{"formula": "3R-copper aluminum dioxide", "case": "uniaxial [11-20] strain of +0.8%", "xc": "DFT-PBEsol", "static dielectric constant ε0": 9.6, "lab value": "unstrained CuAlO2 (R-3m): static permittivity = 5.5 (single crystal, along c, polarized infrared reflectance)"}
{"formula": "ordered Ta0.25Nb0.75Mo", "sg": "Pmmm, #47", "case": "uniaxial [010] strain of -0.8%", "xc": "DFT-HSE06", "lowest Γ-point phonon frequency excluding acoustic modes (imaginary reported as negative) [cm-1]": 85.82}
{"formula": "LuBiO2I2", "sg": "P4mm", "xc": "HSE06+D3(BJ)", "ΔHf [eV/atom]": -2.10}
{"formula": "ordered Mg0.5Zn0.5S0.75Se0.25", "sg": "P3m1, #156", "case": "+2% strain along the [11-20] axis, no transverse cell relaxation", "xc": "DFT-r2SCAN", "remark": "without LO-TO splitting", "ω_max(Γ) [cm-1]": 381}